Calculated properties

[DFT-PBE] MgCd4S5 (#160): hole conductivity effective mass (directional harmonic mean) = 0.419 m_0
[SCAN] InGaNAs (#160), (0001)-plane biaxial strain: -3%: electronic DOS in a window of about ±0.2 eV centered on the Fermi energy = 0.112 states/eV per atom
[MACE-MPA-0 (machine-learned potential)] SrPbO2 (#123): mean atomic volume = 18.0 Å^3/atom
[DFT-PBE] cubic LiI, at 3 gigapascals: mean atomic volume = 24.3 Å^3/atom [lab value: LiI (Fm-3m) at ambient pressure: volume = 27.00 Å³/atom (diffraction)]
[DFT-PBEsol] La3MnAl2O9 (#123): net magnetic moment μ = 0.25 μ_B/atom
[Stillinger-Weber (force field)] HgZnS2 (P63mc): second-order elastic constant C44 = 22.93 GPa, Poisson's ratio νH in the Hill approximation = 0.354, vL (polycrystal) = 4.499 km s⁻¹, shear sound speed (polycrystalline) = 2.140 km s⁻¹, θD from elastic constants = 254.6 K
[PBE+rVV10L] MnNi2Zn (Pmmm): ΔHf = -0.16 eV per atom
[PET-MAD-S 1.6 (machine-learned potential)] Zr2N2O (#139), at 4.5 gigapascals: frequency of the lowest Γ-point optical mode (negative values denote imaginary frequencies) = 135.0 cm-1
[GW (G0W0 from PBEsol)] HfTi3O8 (#10): calculated direct band gap = 3.609 eV
[EAM (force field)] Pt7Au (#225): mean atomic volume = 15.3 Å^3/atom
[DFT-PBE] Al3PAs2 (Imm2): crystallographic density Dx = 3.205 g/cm^3, mean nearest-neighbour distance = 2.419 Å, lattice constant a = 3.999 Å, unit cell dimension b = 12.00 Å, unit cell dimension c = 5.654 Å, mean Al-site bond distance (CN = 4) = 2.449 Å
[DFT-PBE] NiSi2 (Fm-3m): frequency of the lowest Γ-point optical mode (negative values denote imaginary frequencies) = 297.1 cm-1
[rev-vdW-DF2] W2Mo2SeTe7 (#156), (0001)-plane biaxial strain: -3% (remark: doubtful): hole conductivity effective mass (directional harmonic mean) = 0.758 m_0, strain energy = 24.00 meV/atom
[optB88-vdW] FeCoPtNi (#47), (010)-plane biaxial strain: +0.8%: net magnetic moment μ = 1.40 μ_B/atom [lab value: unstrained Fe0.25Co0.25Ni0.25Pt0.25 (alloy, Fm-3m): saturation moment per atom = 1.464 μB (magnetization isotherm at 50 K)]
[BLYP] ZrTiSi2 (#65) (remark: doubtful: it relaxed to a cell whose proportions differ from the given one's by over 8%): ΔHf = -0.33 eV per atom
[DFT-PBEsol] HfNb3N4 (#25): electronic DOS in a window of about ±0.2 eV centered on the Fermi energy = 0.354 states/eV per atom
[DFT-PBE] TiAlN (#157): mean atomic volume = 11.8 Å^3/atom
[DFT-PBEsol] BaTiO3 (#20), (001)-plane biaxial strain: +2.4% (remark: doubtful): strain energy = 11.87 meV/atom
[DFT (r2SCAN)] ScCu3Se3 (R-3), -1.5% biaxial strain in the (0001) plane: calculated bandgap energy = 0.97 eV
[DFT (LDA)] Si2GeN4 (#11), +1% [100] uniaxial strain: lattice constant a = 7.778 Å, unit cell dimension b = 2.947 Å, unit cell dimension c = 7.726 Å, crystallographic density Dx = 4.003 g/cm^3, mean nearest-neighbour distance = 1.742 Å, minimum first-shell coordination distance d_min of Ge = 1.806 Å
[PBE+D3(BJ)] CuAl3 (P-3m1): electronic DOS in a window of about ±0.2 eV centered on the Fermi energy = 0.337 states/eV per atom, average Fermi velocity = 10.02 10⁵ m/s
[PBE+U] Li2GeMn3O8 (#36): ΔHf = -2.09 eV per atom
[PBE+D3(BJ)] W4S3Se5 (#156), (0001)-plane biaxial strain: -1.5%: lattice strain Δd/d0 of the (0001) planes = 0.543 %
[GLLB-SC] Ga3PAs2 (#8), +2.4% axial strain along [001] at fixed cross-section: calculated direct band gap = 0.858 eV
[GFN1-xTB (tight binding)] ZrMo3S8 (#25) (remark: doubtful: it relaxed to a cell whose proportions differ from the given one's by over 8%): mean atomic volume = 18.7 Å^3/atom
[SCAN] GaP (#187) (remark: doubtful: it includes the strain energy of another functional's geometry): ΔHf = 0.17 eV per atom [lab value: GaP (sphalerite, F-43m): formation enthalpy = -24.9 kcal/mol (298 K, from cell with black phosphorus, emf)]
[DFT-PBEsol] Ag3NbS4 (P-43m) (remark: doubtful): electron band mass = 1.34 m_0
[DFT-PBEsol] Ga4Al4As7Sb (#6), -2% [001] uniaxial strain: electron band mass = 0.06 m_0
[vdW-DF-cx] Sr2HfNbO6 (#123) (remark: doubtful: it includes the strain energy of another functional's geometry): ΔHf = -3.45 eV per atom
[DFT-PBEsol] Al5PAs4 (#160), under biaxial strain of +1% in the (0001) plane, other dimensions fixed (remark: without LO-TO splitting): highest-frequency Γ mode without LO–TO splitting = 427 cm-1
[DFT (r2SCAN)] CsRb2Ni3F9 (R-3m): maximum spin magnetic moment on a single atom = 1.740 μB
[DFT-PBEsol] Hf3Mo2CrN6 (#156), +1% [11-20] uniaxial strain (remark: not the ground state): net magnetic moment μ = 0.17 μ_B/atom